Computed values

[r2SCAN+DMFT at 600 K with a fixed double counting, paramagnetic] RhFe3NbHf (R3m), double counting: fixed, bands: r2scan, kelvin: 600: DMFT bandgap E_g in the PM phase = 0.0 eV, DMFT long-time local moment along one axis in the paramagnetic state, maximum over sites = 0.82 μB, maximum DMFT instantaneous local moment √⟨m_z²⟩ = 1.99 μB
[DFT-r2SCAN] CrVBO5 (C2/c): magnetic moment = 0.2 μB per atom
[DFT-r2SCAN] NaFe3Zr2O9 (P-3c1): magnetic moment = 0.0 μB per atom
[DFT-r2SCAN] Co7H (R-3m): mean atomic volume = 10 A^3/atom
[DFT-r2SCAN] HfOs2Ge (Fm-3m): crystallographic density D_x = 17.06 g/cm^3, energy relative to the most stable decomposition products = 187 meV/atom, E_coh = 6.93 eV per atom, density of states at the Fermi level = 0.03 per eV per atom
[LDA+U, by the generalised Bloch theorem] MnSr3AsF5 (R-3m): real-space period of the spiral magnetic order using the generalised Bloch theorem = 15 Å
[DFT-r2SCAN] Fe8Ge2Si9 (Cmmm): magnetic moment = 0.0 μB per atom
[r2SCAN+rVV10] Cu5BO3Se (C2/m): mean atomic volume = 14 A^3/atom
[r2SCAN+U] CrTaO4 (chromium(III) tantalate) (I41md): computed E_g (direct) = 2.66 eV; vs experiment: CrTaO4 (alloy, P42/mnm): band gap 2.82 eV (UV-vis diffuse reflectance)
[DFT-r2SCAN] SrCaFeNbO6 (Cc), (001) surface (remark: may be polar): specific surface energy = 1.2 J m-2
[DFT-r2SCAN] SrSi2 (strontium disilicide) (Pnma), (1 0 0) surface: specific surface energy = 0.6 J m-2
[DFT-r2SCAN] MnMgGe (P4/nmm): magnetic moment = 0.0 μB per atom
[DFT-r2SCAN] Cr5Si3 (I4/mcm), no spin: mean atomic volume = 12 A^3/atom; vs experiment: Cr5Si3 (I4/mcm): volume 12.18 Å³/atom (diffraction)
[DFT-HSE06] HfCrF6 (I4/mmm): computed electronic band gap = 3.9 eV
[r2SCAN+rVV10] Cu2SnTaTe5 (C2221): mean atomic volume = 29 A^3/atom
[DFT-r2SCAN] Ni4AlSi3 (R3): mean atomic volume = 11 A^3/atom
[r2SCAN+rVV10] ordered ZnSnAs1.5P0.5 (P-3m1): formation energy = 0.0 eV per atom
[DFT-r2SCAN] Sr3GaSb3 (C2/m), no spin: mean atomic volume = 35 A^3/atom; vs experiment: Sr3GaSb3 (P21/c): volume 33.64 Å³/atom (diffraction)
[r2SCAN+rVV10] Be3Sb2P4 (P1): formation energy = -0.2 eV per atom
[the RPA on a reaction (on r2SCAN's orbitals, with some energies from r2SCAN)] Pd3Sc7H8 (P4/mmm) (remark: with the correction of another form of a product): RPA decomposition energy per H2 released = 1.89 eV per molecule
[DFT-r2SCAN] Nb4RuBa3LiO15 (Cm): maximum local moment m_max = 0.58 μB, saturation magnetisation μ_0M_s = 0.00 T, energy by which FM order is favored over the best competing order = -68 meV per magnetic atom
[r2SCAN+U] FeSbO4 (iron(III) antimonate) (P21/c): formation energy = -1.7 eV per atom
[the learned potential PET-MAD, at its own relaxed structure and not DFT's] HfF4 (hafnium(IV) fluoride) (I4/mmm): V_0 (MLIP-relaxed structure) = 13.27 A^3/atom, ML-potential energy of formation for structures optimised with the same potential = -3.945 eV per atom, MLIP energy above competing phases (MLIP-relaxed structures) = 138 meV/atom; vs experiment: HfF4 (C2/c): volume 11.89 Å³/atom (diffraction); HfF4 (monoclinic, C2/c): formation enthalpy -461.4 kcal/mol (298 K)
[r2SCAN+U+rVV10] ZrFeF7 (P-1): maximum local moment m_max = 4.07 μB, saturation magnetisation μ_0M_s = 0.00 T, energy by which FM order is favored over the best competing order = -1 meV per magnetic atom